We ran DFT-HSE06 on the (10-10) surface of wurtzite InN [P63mc] (6.2 Å film) and found that its computed smallest direct gap is 1.316 eV. When bulk InN (wurtzite, P63mc) is measured, the band gap is 0.69 eV (298 K).

When a sheet of BN [P-6m2] (3 layers) is calculated with HSE06@PBE, the computed smallest direct gap is 5.933 eV. In experiments on BN (hexagonal (layered), P63/mmc), the smallest direct gap is 6.42 eV (film, 300 K, photocurrent excitation spectroscopy).

We ran PBE+D3(BJ) on a sheet of BiSbSeTe2 [C2/m] (2 layers) and found that its computed smallest direct gap is 0.506 eV.

We ran HSE06@PBE on In2GaAlAs4 [Cm] and found that its computed smallest direct gap is 0.944 eV.

We ran GLLB-SC on the (10-10) surface of wurtzite CdS [P63mc] (7.2 Å film) and found that its computed smallest direct gap is 3.075 eV. Measurements on bulk CdS (P63mc) find a band gap of 2.4 eV (bulk).

We ran HSE06@PBE on MgZnO2 [No. 26] and found that its computed smallest direct gap is 3.732 eV. In experiments on MgZnO2 (alloy, P63mc), the band gap is 4.5 eV (film).

When an alpha-Al2O3(0001) slab [No. 167] (8.7 Å thick film) is calculated with HSE06@PBE, the computed smallest direct gap is 6.370 eV. When bulk Al2O3 (sapphire, R-3c) is measured, the band gap is 9.0 eV.

We ran RPBE+D3 on an In2Al2N3P(010) slab [No. 8] (3.5 Å thick film) and found that its computed smallest direct gap is 2.438 eV.

When an atomically thin sheet of 3R-MoSe2 [No. 160] (3-layer) is calculated with LDA (VWN), the computed smallest direct gap is 1.412 eV. When bulk MoSe2 (P63/mmc) is measured, the smallest direct gap is 1.54 eV (spectroscopic ellipsometry).

When a Li5AlO4(010) slab [No. 59] (6.4 Å thick film) is calculated with TPSS, the computed smallest direct gap is 3.308 eV.

When LiAgF2 [No. 31] is calculated with HSE06@PBE, the computed smallest direct gap is 3.401 eV.

When BiSbSe2Te [No. 160] is calculated with HSE06@PBE, the computed smallest direct gap is 0.616 eV. Experiment gives BiSbSe2Te (alloy, R-3m) a band gap of 0.16 eV (300 K, onset of infrared transmittance).